## cubic perovskite HgCsF₃
DFT (r2SCAN) results
cell volume per atom: 19.5 Å^3/atom
lab value: volume 19.09 Å³/atom (diffraction)

## Al₂CoRu [Fm3̄m]
DFT (PBE) results
cell volume per atom: 12.7 Å^3/atom

## L10 PdFe [P4/mmm], spins alternating (110) planes
DFT (PBEsol) results
net magnetic moment μ: 0.00 Bohr magnetons per atom
lab value: Fe0.5Pd0.5 (alloy, Fm-3m): saturation moment per atom 1.604 μB

## Sc₂Ba₃O₆ [I4/mmm]
MACE-MPA-0 (machine-learned potential) results
cell volume per atom: 17.3 Å^3/atom

## Sn₃CuAu₂ [C2/m]
PET-MAD-S 1.6 (machine-learned potential) results
wavenumber of the lowest-lying optical phonon at the Brillouin zone centre (negative if imaginary): 34.24 1/cm

## Ta2CrN3 [P-6]
PET-OMat-S (machine-learned potential) results
G_VRH: 116.9 GPa
Young's modulus (Voigt–Reuss–Hill average): 307.2 GPa
C11: 391.6 GPa
C12: 217.6 GPa
C13: 172.3 GPa
C33: 591.4 GPa

## AuZn2 [I4/mmm]
BLYP results
density of states within about 0.2 eV of the Fermi energy: 0.281 states/eV per atom
Fermi-surface average of vF: 12.66 10⁵ m/s

## α-vanadia, ε_biax = +1.5% in the (100) plane
DFT (PBE) results
theoretical smallest valence-to-conduction band gap at the same k-point: 2.201 eV
lab value: unstrained V2O5 (Pmmn): smallest direct gap 2.3 eV (powder, diffuse reflectance)